Simulation summary

Formula, Space group, System, Theory, Remark, Result, observed
SnGeO2, Cmc21, at 3 GPa, rev-vdW-DF2, -, calculated smallest direct gap 1.925 eV, -
SrScIr₄, "F4̄3m, cubic", (001) plane strained biaxially by +3%, SevenNet-l3i5 (machine-learned potential), -, volume 18 Å³ per atom, -
CdF2, -, "sheet, +3.2% uniaxial strain along a shortest lattice vector", r2SCAN, -, "energy relative to the unstrained cell 4.100 meV/atom; uniaxial stress, positive in tension 1.302 N/m", -
SrSiCS, -, two-dimensional (2D) nanosheet, r2SCAN, doubtful, density of states within about 0.2 eV of the Fermi level 0.472 states/eV per atom, -
ZrSi (zirconium monosilicide), "Cmmm, orthorhombic", -, PBEsol, -, density of states within about 0.2 eV of the Fermi level 0.464 states/eV per atom; mean Fermi velocity 4.750 10⁵ m/s, -
InCuNiSn, "Pmm2, orthorhombic", -, PBEsol, -, density of states within about 0.2 eV of the Fermi level 0.344 states/eV per atom, -
Pb₂SeTe, "Cm, monoclinic", -, PBEsol, -, calculated smallest direct gap 0.359 eV, "PbSe0.5Te0.5 (alloy, Fm-3m): band gap 0.3 eV (300 K, optical gap)"
La₂NiO₄, "Cmce, orthorhombic", -, PBE+U, -, largest spin moment on one atom 1.720 μB, "ordered moment 1.7 μB (for Ni, roughly, by neutron diffraction)"
alpha-stannous oxide, -, -, PBE+D3(BJ), -, lattice constant a 3.822 Å; lattice constant c 4.739 Å; density 6.462 g/cm³; mean distance to the nearest neighbour 2.235 Å, "a = 3.81 Å (tP4), density 6.45 g/cm³ (tetragonal, 298 K)"
MoNbVSi₆, "P2, monoclinic", -, LDA, "doubtful: the k-mesh, or the interpolation on it, may be too coarse", density of states within about 0.2 eV of the Fermi level 0.405 states/eV per atom, -
Sr₂ZrTiO₆, "Fm3̄m, cubic", -, r2SCAN, -, calculated band gap 2.9 eV, -
InGa₅N₆, "Cm, monoclinic", +3% [100] uniaxial strain, GLLB-SC, -, hole mass (harmonic mean over directions) 0.480 m_e, -